1. CrAlB3 (space group Cm), -3% biaxial strain in the (001) plane: PBE E(ε) − E(0) 27.10 meV per atom, avg. in-plane stress (+ = tension) -16.59 GPa
2. YCoTeSe (space group P3m1): PET-OMat-S (machine-learned potential) (remark: doubtful: it relaxed to a cell whose proportions differ from the given one's by over 8%; without LO-TO splitting) highest optical phonon frequency at Γ 178 cm⁻¹
3. KNbSe2 (space group P63/mmc): PBE lattice parameter along the a axis 3.625 Å, length of lattice vector c 16.35 Å, theoretical density 5.174 g/cm3, average distance from each atom to its closest neighbor 2.795 Å, distance from selenium to the closest atom in its first coordination shell 2.649 Å, longest Se bond length in the first coordination shell 2.649 Å; vs measured: a = 3.48, c = 17.04 Å (diffraction)
4. wurtzite boron nitride, ε_[0001] = -3%, uniaxial: non-SCC DFTB (tight binding) electron effective mass 0.67 m₀
5. LaY4N5 (space group R-3m): PET-MAD-S 1.6 (machine-learned potential) (remark: without LO-TO splitting) highest optical phonon frequency at Γ 549 cm⁻¹
6. Al2SeS (space group P-6m2): PET-OMat-S+D3(BJ) (machine-learned potential) elastic stiffness constant C44 9.47 GPa, Voigt-Reuss-Hill Poisson ratio ν_VRH 0.253
7. In2PBr (space group R3m): PBE0@PBE calculated smallest direct gap 2.397 eV
8. Ga4Se3S (space group P3m1): PET-OMat-S+D3(BJ) (machine-learned potential) atomic volume 23.8 Å^3/atom
9. Sr2H2ClBr (space group P4mm): AM05 atomic volume 20.5 Å^3/atom
10. BaSc2Zr (space group P-6m2): PET-OMat-S (machine-learned potential) (remark: without LO-TO splitting) highest optical phonon frequency at Γ 190 cm⁻¹
11. AuAg2Sn (space group Pmm2), +1.6% biaxial strain in the (010) plane: SCAN calculated band gap 0.00 eV
12. Sn2GeSi3N8 (space group C2): PBEsol+D3 electron effective mass 0.28 m₀
13. HfZr2NbO8 (space group I-4): PBE atomic volume 11.4 Å^3/atom
14. HfTiN2 (space group P-6m2): LDA (remark: doubtful) average band velocity magnitude at E_F 4.404 10⁵ m/s
15. NbBi (space group I41md), (001)-plane biaxial strain: +1.6%: PBE lattice parameter along the a axis 3.916 Å, length of lattice vector c 12.32 Å, theoretical density 10.61 g/cm3, average distance from each atom to its closest neighbor 2.905 Å, distance from niobium to the closest atom in its first coordination shell 2.905 Å, longest Nb bond length in the first coordination shell 2.923 Å
16. wurtzite aluminum monophosphide (space group P63mc): PBE+D4 elastic stiffness constant C13 43.44 GPa, elastic stiffness constant C33 179.3 GPa, elastic stiffness constant C44 38.51 GPa, Voigt-Reuss-Hill Poisson ratio ν_VRH 0.272, hardness (Vickers, empirical estimate) 7.128 GPa, longitudinal acoustic velocity (polycrystalline average) 7.964 km s⁻¹; vs measured: AlP (F-43m): microindentation hardness = 5.5 GPa
17. zirconium(I) chloride, 2D sheet, both in-plane lattice constants changed by -0.8%: PBE workfunction 3.86 eV
18. Zr2CN (space group P4/mmm): SCAN (remark: doubtful: it includes the strain energy of another functional's geometry) ΔE vs. Pmmn order 2.709 meV per atom
19. Cd2SnZnO4 (space group Pmm2): PBE+D3(BJ) calculated smallest direct gap 1.556 eV
20. Ba2ZrTiO6 (space group P4/mmm), (100)-plane biaxial strain: +1%: PET-MAD-S 1.6 (machine-learned potential) (remark: without LO-TO splitting) highest optical phonon frequency at Γ 659 cm⁻¹
21. GaAlP2 (space group P-4m2), ε_[100] = -1.5%, uniaxial: GFN1-xTB (tight binding) E(ε) − E(0) 1.626 meV per atom, axial stress under uniaxial loading (tensile positive) -1.601 GPa
22. W2MoReS8 (space group Imm2), ε_[100] = -3.6%, uniaxial: PBE+D3(BJ) lattice parameter along the a axis 3.025 Å, lattice parameter b 24.39 Å, length of lattice vector c 5.499 Å, theoretical density 7.417 g/cm3, average distance from each atom to its closest neighbor 2.387 Å, distance from tungsten to the closest atom in its first coordination shell 2.387 Å
23. AlYO3 (space group P3m1): PBE hole effective mass m_h* harmonically averaged over directions 1.296 m₀, polycrystalline shear modulus in the Voigt-Reuss-Hill approximation 43.12 GPa, Hill-averaged Young's modulus 109.7 GPa, elastic stiffness constant C11 254.7 GPa, elastic stiffness constant C12 99.84 GPa
24. 3R-gallium monoselenide, (0001)-plane biaxial strain: +1%: PBE+D3 atomic volume 25.5 Å^3/atom; vs measured: unstrained GaSe (P63/mmc): volume = 24.24 Å³/atom (diffraction)
25. Zn3SSe2 (space group Imm2): LDA hole effective mass m_h* harmonically averaged over directions 0.247 m₀
26. Y2FeAlO6 (space group Fm-3m), lattice parameters set to La2FeAlO6 values: PBE average distance from each atom to its closest neighbor 2.052 Å, Y-site bond length averaged over the 12 nearest neighbours 2.722 Å
27. PdPt3 (space group R-3m): WC calculated band gap 0.00 eV
28. Hf4CN3 (space group Cmmm), ε_[010] = +0.75%, uniaxial: PBEsol longest N bond length in the first coordination shell 2.299 Å, mean ε_trans -0.119 %
29. Li2VNbO6 (space group R3), lattice parameters set to Li2TaNbO6 values: PBE hole effective mass m_h* harmonically averaged over directions 2.401 m₀
30. NaCuTiN2 (space group P-4m2): PET-MAD-S 1.6 (machine-learned potential) formation enthalpy -0.68 eV atom⁻¹
31. B2 CdAg: PET-MAD-S 1.6 (machine-learned potential) formation enthalpy -0.07 eV atom⁻¹; vs measured: formation enthalpy = -10.9 kJ/mol, or -0.0564 eV/atom (298 K)
32. LaLuTi2O6 (space group P4/mmm): PBE atomic volume 11.9 Å^3/atom